When monoclinic ordered YInAl₀.₅Ga₀.₅N₃ [Pm, No. 6] is calculated with MACE-MPA-0+D3(BJ) (machine-learned potential), the shear modulus (Hill average) is 74.13 GPa, the Young's modulus (Hill average) is 194.0 GPa, the Poisson's ratio (Hill average) is 0.308, the longitudinal speed of sound in a polycrystal is 6.267 km/s, the transverse speed of sound in a polycrystal is 3.298 km/s and the elastic Debye temperature is 480.3 K.
We ran SevenNet-l3i5 (machine-learned potential) on monoclinic platinum palladium silicide Pt₃PdSi₄ [Pm, No. 6] ((100) biaxial strain, ε = +2.4%) and found that its energy relative to the unstrained cell is 10.32 meV/atom and its mean in-plane stress, positive in tension is 4.422 GPa.
When tetragonal potassium lithium telluride KLiTe [P4/nmm, No. 129] ((001) biaxial strain, ε = -1%) is calculated with SevenNet-l3i5 (machine-learned potential) (remark: without LO-TO splitting), the top optical phonon is 287 cm-1.
We ran vdW-DF on Ruddlesden-Popper MoSr₂O₄ ((001) biaxial strain, ε = -3%) and found that its density of states within about 0.2 eV of the Fermi level is 0.248 states/eV per atom.
When orthorhombic intermetallic Hf₃Zn [Pmm2, No. 25] is calculated with r2SCAN (remark: doubtful: it includes the strain energy of another functional's geometry), the energy of formation is 0.0 eV/atom.
We ran SevenNet-l3i5 (machine-learned potential) on rhombohedral V₂CO [R-3m, No. 166] ((0001) biaxial strain, ε = -3%) and found that its energy relative to the unstrained cell is 18.72 meV/atom and its mean in-plane stress, positive in tension is -11.35 GPa.
We ran PBE on tetragonal intermetallic Na₂CoPb₂ [I4₁/amd, No. 141] and found that its energy of formation is 0.1 eV/atom.
We ran PET-OMat-S (machine-learned potential) on W2Mo2GeSi7 [P4mm] (remark: without LO-TO splitting) and found that its top optical phonon is 428 cm-1.
When rock-salt yttrium monoselenide is calculated with PBE, the volume is 24 Å³/atom. Experiment gives it a volume of 23.19 Å³/atom (diffraction).
When W3VS8 [Imm2] (+1% uniaxial strain along [100]) is calculated with PBE+D3(BJ), the lattice constant a is 3.183 Å, the lattice constant b is 23.82 Å, the lattice constant c is 5.451 Å, the density is 6.904 g/cm³, the mean distance to the nearest neighbour is 2.380 Å and the shortest distance from W to its first shell of neighbours is 2.380 Å.
We ran r2SCAN on ThCr2Si2-type Ni₂KSe₂ [I4/mmm, No. 139] and found that its volume is 20 Å³/atom. As measured, it has a volume of 20.49 Å³/atom (300 K, diffraction).
When RuNi7Si4 [P-3m1] (at 5 GPa) is calculated with BLYP, the calculated band gap is 0.0 eV.
When trigonal MgGeNP [P3m1, No. 156] is calculated with PBEsol, the elastic Debye temperature is 438.3 K.
We ran PBE on HfTi3NbN5 [R3m] and found that its energy of formation is -1.6 eV/atom.
We ran LDA on rhombohedral GeScInTe₄ [R3m, No. 160] (remark: without LO-TO splitting) and found that its top optical phonon is 243 cm-1.
We ran GFN1-xTB (tight binding) on tetragonal ordered In₀.₇₅Ga₀.₂₅P [P-4m2, No. 115] ((001) biaxial strain, ε = -0.8%) and found that its energy relative to the unstrained cell is 0.855 meV/atom and its mean in-plane stress, positive in tension is -0.680 GPa.
We ran LAK on tetragonal intermetallic Fe₃PtCo₂ [P4/mmm, No. 123] and found that its volume is 13 Å³/atom.
When cubic zinc phosphide [Pn-3m, No. 224] is calculated with r2SCAN, the volume is 18 Å³/atom. When Zn3P2 (P42/nmc) is measured, the volume is 18.59 Å³/atom (diffraction).
We ran PBEsol on BaTiO3 [Amm2] (+2% uniaxial strain along [010]) and found that its longest distance from Ti to its first shell of neighbours is 2.222 Å and its mean transverse strain is -0.223 %.
When cubic intermetallic HfRh₃ [Pm-3m, No. 221] is calculated with PBE, the elastic constant C44 is 148.0 GPa, the Poisson's ratio (Hill average) is 0.276, the longitudinal speed of sound in a polycrystal is 5.325 km/s, the transverse speed of sound in a polycrystal is 2.963 km/s and the elastic Debye temperature is 394.5 K. Measurements on it find a Debye temperature of 400 K (calorimetric, annealed 3 h at 1700 C).
When WMoN2 [P-3m1] (+2% biaxial strain in the (11-20) plane, other dimensions held) is calculated with PBEsol, the mean distance to the nearest neighbour is 2.193 Å, the shortest distance from W to its first shell of neighbours is 2.190 Å and the longest distance from W to its first shell of neighbours is 2.194 Å.
We ran PBE on orthorhombic intermetallic CoFe₂ [Fmmm, No. 69] and found that its volume is 11 Å³/atom.
We ran PBE on CrB-type VB [Cmcm] (-0.75% biaxial strain in the (001) plane) and found that its longest distance from V to its first shell of neighbours is 2.313 Å and its strain normal to the (001) plane is 0.281 %.
We ran PBE+D3(BJ) on Al4Se3S [P3m1] (+3% biaxial strain in the (0001) plane) and found that its mean electron mass is 0.67 m_e.